Simulation summary

We ran r2SCAN on monoclinic Hf4MgN5 (space group C2/m) and found that its average volume per atom is 11.3 Å3/atom. When Zr2Se3S3 (space group Pm) is calculated with HSE06+D3, the formation energy per atom is -1.31 eV atom⁻¹. When the (010) surface of Ag2CdSiS4 (space group Pmn21) is calculated with r²SCAN+rVV10, the depth of the conduction band minimum below the vacuum level in semilocal DFT is 4.15 eV and the semilocal ionisation potential IP = E_vac − EV is 5.65 eV. When the (001) facet of tetragonal Ni4LiO5 (space group I4/m) is calculated with r2SCAN (remark: on (001), next to Ni and O), the r2SCAN activation energy for dissociation of adsorbed H2 is 0.54 eV, the r2SCAN activation energy for H2 dissociation from the gas phase is 0.4 eV and the r2SCAN transition-state energy for H2 dissociation is 0.40 eV. When the (001) surface of SrIn2O4 (space group Pnma) is calculated with the study of adsorption in HSE06+D4 (starting from r²SCAN's structures), the HSE06-D4 adsorption energy of CO is -0.59 eV. We ran r²SCAN+U on NbMo2O6 (space group P42nm) and found that its net spin moment is 0.00 μB/atom. We ran r²SCAN+U on monoclinic Mn3P2O8 (space group P2_1/c) and found that its average volume per atom is 12.1 Å3/atom. Experiment gives it a volume of 12.00 Å³/atom (diffraction). When Ni7CrTa16O48 (space group C2/m) is calculated with r²SCAN+U, the shear modulus G is 96 GPa and the Young's modulus of elasticity is 248 GPa. We ran r2SCAN on monoclinic Sc4N3 (space group C2/m) and found that its calculated band gap is 0.00 eV. When TaFe2 (space group P63/mmc) is calculated with r2SCAN, the incompressibility is 194 GPa. When BaPtBi (space group Pnma) is calculated with r²SCAN+rVV10, the net spin moment is 0.00 μB/atom. When cubic Sc5AgS8 (space group F-43m) is calculated with G0W0 from r²SCAN (with r²SCAN's spin-orbit coupling added), the calculated lowest direct G₀W₀ quasiparticle gap including SOC is 2.84 eV and the calculated offset of the smallest direct gap above the band gap in G0W0 with SOC is 0.00 eV.